Simulation summary

crystal & symmetry & system & functional & remark & result & experiment \\
\hline
gadolinium aluminate & P3m1, #156 & - & PBE+D3(BJ) & - & formation enthalpy -3.0 eV/atom & GdAlO3 (perovskite, Pnma): formation enthalpy = -1785 kJ/mol (298 K) \\
Ag2 Au1 Pd1 & Pmm2, #25 & biaxially strained by -1% in the (001) plane & GGA-PBEsol & - & maximum first-shell bond length around gold 2.840 Å; strain component in the direction normal to (001) 1.052 % & - \\
Pb4SnS2Te3 & C2/m & -1% biaxial strain in the (001) plane & GGA-PBEsol & - & maximum first-shell bond length around tellurium 3.259 Å; strain component in the direction normal to (001) 0.624 % & - \\
CsCl-type MnPd & - & uniaxial [001] strain of +1% & LDA (VWN) & doubtful & density of states within about 0.4 eV of the Fermi energy 0.625 states/eV per atom & - \\
rock-salt NaF & Fm-3m & +2% biaxial strain in the (111) plane & PBE0@PBE & - & computed E$_g$^dir 8.831 eV & unstrained NaF (NaCl structure, Fm-3m): band gap = 11.6 eV \\
Fe1 In1 O3 & R$\bar{3}$, #148 & - & GGA-PBEsol & - & computed E$_g$^dir 0.870 eV & - \\
barium chloride & P$\bar{6}$2m, #189 & - & r2SCAN+D3(BJ) & - & mean atomic volume 29 Å3/atom & BaCl2 (Fm-3m): volume = 32.95 Å³/atom (diffraction) \\
Ge1 Sb2 Si1 & R3m, #160 & - & optB88-vdW & doubtful: it includes the strain energy of another functional's geometry & formation enthalpy 0.3 eV/atom & - \\
NiTi martensite & - & (010) plane strained biaxially by -4.5%, remaining dimensions unchanged & GGA-PBE & - & mean NN distance 2.418 Å; minimum first-shell coordination distance d$_{min}$ of Ni 2.418 Å; maximum first-shell bond length around nickel 2.795 Å & - \\
MoSeTe & P-3m1 & - & LDA & - & formation enthalpy -0.5 eV/atom & - \\
rhombohedral antimony triiodide & R$\bar{3}$, #148 & biaxially strained by +1% in the (0001) plane & PBE+D3(BJ) & - & computed E$_g$^dir 1.971 eV & unstrained SbI3 (R-3): band gap = 2.3 eV \\
high-temperature clinoenstatite (magnesium metasilicate) & C2/c, #15 & biaxially strained by +1.5% in the (001) plane & r²SCAN & - & a-axis length 10.22 Å; lattice parameter b 8.832 Å; lattice parameter c 5.284 Å; density ρ 3.047 g/cc; mean NN distance 1.699 Å; minimum first-shell coordination distance d$_{min}$ of Mg 2.021 Å & unstrained MgSiO3 (enstatite, orthorhombic, Pbca): density = 3.2 g/cm³ \\
face-centered cubic rhodium & - & - & GGA-PBE & - & density of states within about 0.2 eV of the Fermi energy 1.363 states/eV per atom; Fermi-surface average of v$_F$ 5.887 10⁵ m/s; polycrystalline shear modulus in the Voigt-Reuss-Hill approximation 154.0 GPa; E$_{Hill}$ 385.4 GPa; elastic constant C$_{11}$ 412.9 GPa; elastic constant C$_{12}$ 181.2 GPa & shear modulus = 153 GPa, Young's modulus = 379 GPa (fcc, 293 K), C11 = 413 GPa (single crystal), C12 = 194 GPa (single crystal) \\
Mo1 S2 Se2 W1 & P3m1, #156 & biaxially strained by -2.4% in the (0001) plane & GLLB-SC & - & electron effective mass m* 0.70 m₀ & - \\
MgZnO2 & P-4m2 & -1.2% biaxial strain in the (100) plane & HSE06@PBE & - & computed energy gap 3.6 eV & MgZnO2 (alloy, P63mc): band gap = 4.5 eV (film) \\
Hg1 Se1 Sn1 Te1 & P4/mmm, #123 & - & GGA-PBE & - & formation enthalpy -0.2 eV/atom & - \\
Pb2ZrTiO6 & P4/mmm & - & GGA-PBEsol & doubtful & electron effective mass m* 0.74 m₀ & - \\
hafnium nitride & P6$_3$/mmc, #194 & P = 10 GPa & GGA-PBE & - & density of states within about 0.2 eV of the Fermi energy 0.245 states/eV per atom & - \\
copper aluminum oxide & C2/m, #12 & fixed CuCrO$_2$ cell & GGA-PBEsol & - & mean NN distance 1.910 Å; average Al-site bond length (6 nearest neighbors) 1.943 Å & - \\
rhombohedral Sb2Se3 & R-3m & - & r2SCAN+rVV10 & doubtful: it includes the strain energy of another functional's geometry & formation enthalpy -0.3 eV/atom & Sb2Se3 (orthorhombic, Pnma): formation enthalpy = -127.6 kJ/mol (298 K) \\
Co4 Ga1 In1 O7 & P6$_3$/mmc, #194 & - & PBE+U & - & a-axis length 3.344 Å; lattice parameter c 32.80 Å & - \\
Ge1 Si1 Sn2 & P$\bar{4}$m2, #115 & biaxially strained by +1% in the (001) plane & GGA-PBEsol & - & computed energy gap 0.0 eV & - \\
C1 Ge2 Si1 & Pmm2, #25 & - & PET-MAD-S 1.6 (machine-learned potential) & doubtful: it relaxed to a cell whose proportions differ from the given one's by over 8% & mean atomic volume 16 Å3/atom & - \\
L10 PtPd & P4/mmm, #123 & (001) plane strained biaxially by +1.5%, remaining dimensions unchanged & GGA-PBE & - & minimum optical phonon frequency ω$_{min}$ at the Γ point (imaginary modes negative) 133.0 cm^-1 & - \\
ZnGeTi2O6 & R3 & -1% biaxial strain in the (0001) plane & r²SCAN & - & electron effective mass m* 2.01 m₀ & - \\
B1 Sc3 Tl1 & Pm$\bar{3}$m, #221 & - & LDA & - & density of states within about 0.2 eV of the Fermi energy 0.907 states/eV per atom & - \\
As1 Ga3 Sb2 & I$\bar{4}$m2, #119 & fixed In$_3$AsSb$_2$ cell & GGA-PBEsol & - & mean NN distance 2.746 Å; average Ga-site bond length (4 nearest neighbors) 2.764 Å & - \\
As2 Ga3 In1 N2 & Pm, #6 & uniaxial [010] strain of -0.5% & GGA-PBE & - & density of states within about 0.2 eV of the Fermi energy 0.125 states/eV per atom; strain energy per atom 0.146 meV/atom; uniaxial stress σ (positive in tension) -0.527 GPa & - \\
lonsdaleite germanium & - & - & GFN1-xTB (tight binding) & - & mean atomic volume 24 Å3/atom & Ge (Fd-3m): volume = 22.63 Å³/atom (298 K, diffraction) \\
GST124 & - & two-dimensional (2D) nanosheet & HSE06@PBE & doubtful & electron affinity 3.9 eV & - \\
zinc selenide & Fm$\bar{3}$m, #225 & - & LDA & - & elastic constant C$_{44}$ 41.18 GPa; Hill-averaged Poisson ratio 0.277; longitudinal sound velocity v$_l$ (polycrystalline) 4.876 km/s; transverse sound velocity v$_t$ of the polycrystalline aggregate 2.706 km/s; θ$_D$^el 341.8 K & ZnSe (F-43m): longitudinal speed of sound = 4.37 km/s, transverse speed of sound = 2.46 km/s, Debye temperature = 273 K (from elastic constants, from measured elastic constants); ZnSe (zinc blende, F-43m): Poisson's ratio = 0.28 \\
Fe1 Ni2 Pt3 & P2/m, #10 & (001) plane strained biaxially by +1.6%, remaining dimensions unchanged & GGA-PBEsol & - & mean NN distance 2.632 Å; minimum first-shell coordination distance d$_{min}$ of Pt 2.626 Å; maximum first-shell bond length around platinum 2.721 Å & - \\